1. In2GaAlN4 in Cm, No. 8, +2% biaxial strain in the (001) plane, other dimensions held: PBE energy relative to the unstrained cell 10.54 meV/atom, mean in-plane stress, positive in tension 6.183 GPa
2. KTaS3 in R3m, No. 160, at 6 GPa: r2SCAN lattice constant a 6.715 Å, lattice constant c 8.300 Å, density 4.860 g/cm³, mean distance to the nearest neighbour 2.479 Å, shortest distance from S to its first shell of neighbours 2.269 Å, longest distance from S to its first shell of neighbours 2.531 Å
3. Rb2Fe2Nb4O13 in C2/m, No. 12: PBE+U volume 15.1 Å³/atom
4. ScInAl2N4 in P3m1, No. 156, -3% biaxial strain in the (10-10) plane: HSE06 computed band gap 2.71 eV
5. InGaAlSb3 in P3m1, No. 156, +1.5% biaxial strain in the (0001) plane, other dimensions held: PBE computed band gap 0.00 eV
6. PbCd2SeTe2 in Imm2, No. 44, at 2 GPa: SevenNet-0 (machine-learned potential) volume 35.5 Å³/atom
7. ScAgC2 in P4/nmm, No. 129: PET-MAD-S 1.6 (machine-learned potential) lowest optical phonon at the zone centre (negative if imaginary) -107.9 cm⁻¹
8. SnGe3HfSiN8 in Pm, No. 6, +1.5% uniaxial strain along [100], other dimensions held: PBE energy relative to the unstrained cell 1.664 meV/atom, uniaxial stress, positive in tension 2.689 GPa
9. CoNiSi4 in R-3m, No. 166, +1.5% uniaxial strain along [11-20], other dimensions held: r2SCAN density of states at the Fermi level 0.186 states/eV per atom
10. GaAlN2 in P3m1, +1% biaxial strain in the (0001) plane: GW (G0W0@PBE) computed smallest direct gap 4.223 eV
11. Fe3Pt2Co3 in P-4m2: PBEsol density of states within about 0.2 eV of the Fermi level 0.996 states/eV per atom, spin polarisation near the Fermi level -57.64 %, largest spin moment on one atom 2.710 μB
12. SnSeS, two-dimensional crystal, +1.5% biaxial strain in its plane: LDA ionization energy 6.44 eV
13. SbAs in R3m, No. 160, +3% shear strain between [11-20] and [0001]: r2SCAN (remark: without LO-TO splitting) top optical phonon 197 cm-1
14. NiAs-type PtSn in P63/mmc, No. 194, +2% uniaxial strain along [1-100]: PBEsol lattice constant a 4.173 Å, lattice constant c 5.429 Å, density 12.95 g/cm³, mean distance to the nearest neighbour 2.731 Å, shortest distance from Sn to its first shell of neighbours 2.747 Å, longest distance from Sn to its first shell of neighbours 2.751 Å; vs experimental value: unstrained PtSn (NiAs type, P63/mmc): a = 4.1, c = 5.43 Å (composition may deviate from nominal); unstrained PtSn (niggliite, nickeline group, P63/mmc): density 13.18 g/cm³
15. Mn2FeNi in P4/mmm, No. 123: MACE-MPA-0 (machine-learned potential) volume 12.0 Å³/atom
16. galena (PbS) in Fm-3m: PBE volume 27.5 Å³/atom; vs experimental value: volume 25.98 Å³/atom (200 K, diffraction)
17. In2Al2As2SbP in Pm, No. 6, -2% biaxial strain in the (100) plane: PET-OMAD-S+D3(BJ) (machine-learned potential) energy relative to the unstrained cell 5.201 meV/atom, mean in-plane stress, positive in tension -1.668 GPa
18. Sc5InN6 in Cmmm, No. 65: r2SCAN energy of formation -1.81 eV/atom
19. Y4Sb2Te3 in P-43m, No. 215: PBE0 computed smallest direct gap 1.136 eV
20. Al2O3 in Pna21, No. 33, -1.2% biaxial strain in the (010) plane: r2SCAN longest distance from Al to its first shell of neighbours 2.225 Å, strain normal to the (010) plane 0.986 %
21. SnReS4 in P3m1: rev-vdW-DF2 energy of formation -0.33 eV/atom
22. MnP-type NiSi, +1.2% biaxial strain in the (100) plane: PBE density of states within about 0.2 eV of the Fermi level 0.293 states/eV per atom, energy relative to the unstrained cell 2.875 meV/atom, mean in-plane stress, positive in tension 3.311 GPa
23. zinc-blende SiGe in F-43m: HSE06@PBE computed band gap 1.06 eV; vs experimental value: Si0.5Ge0.5 (alloy, amorphous): optical gap 1.43 eV (film, hydrogenated a-Si,Ge:H, about 50 at.% Ge, magnetron sputtered, Tauc plot)
24. BaSc2TiO6 in R32, No. 155: PBE+U (remark: doubtful) hole mass (harmonic mean over directions) 1.706 m_e
25. Hf2TiS6, sheet, +0.75% biaxial strain in its plane: PET-OMat-S (machine-learned potential) energy relative to the unstrained cell 1.207 meV/atom, mean in-plane stress, positive in tension 0.686 N/m
26. B2 YZn in Pm-3m: CHGNet 0.3.0 (machine-learned potential) (remark: without LO-TO splitting) top optical phonon 100 cm-1
27. Ga6PAs5 in P3m1, No. 156, on the lattice of Al6PAs5: PBEsol+D3(BJ) hole mass (harmonic mean over directions) 0.081 m_e
28. FePt2Ni in P4/mmm, No. 123: PBE (remark: doubtful: it includes the strain energy of another functional's geometry) energy of formation -0.18 eV/atom
29. Ge2NF in Aem2, at 3 GPa: rev-vdW-DF2 volume 14.1 Å³/atom
30. ordered TaAs0.5P0.5 in Imm2, No. 44, +0.5% uniaxial strain along [010]: PBE longest distance from Ta to its first shell of neighbours 2.627 Å, mean transverse strain -0.182 %
31. hcp Fe: PBE lowest optical phonon at the zone centre (negative if imaginary) 244.5 cm⁻¹
32. half-Heusler MnAuSb: revPBE (remark: not the ground state) density of states within about 0.2 eV of the Fermi level 0.426 states/eV per atom, mean Fermi velocity 4.576 10⁵ m/s, spin polarisation near the Fermi level -30.92 %, largest spin moment on one atom 4.294 μB; vs experimental value: ordered moment 4.2 μB (for Mn)